orthorhombic Pt3LaO6 [Cmmm] / r2SCAN / formation energy -1.32 eV/atom
Li3MgTaO5 [P-1] / r2SCAN / formation energy -2.76 eV/atom
Ti3Al [P63/mmc] / r2SCAN / formation energy -0.30 eV/atom [experiment: formation enthalpy = -100.4 kJ/mol (300 K)]
monoclinic cobaltous oxide [Cm] / r2SCAN+U / formation energy -1.20 eV/atom [experiment: CoO (Fm-3m): formation enthalpy = -237.9 kJ/mol]
orthorhombic MgYB6 [Cmmm] / r2SCAN / formation energy -0.33 eV/atom
orthorhombic Ba3Ra2Br10 [Amm2] / r2SCAN+rVV10 / formation energy -2.52 eV/atom
tetragonal Sn3Cu10Pd5 [I4mm] / r2SCAN / formation energy -0.15 eV/atom
monoclinic FeSeO5H [Cc] / r2SCAN+U / formation energy -1.13 eV/atom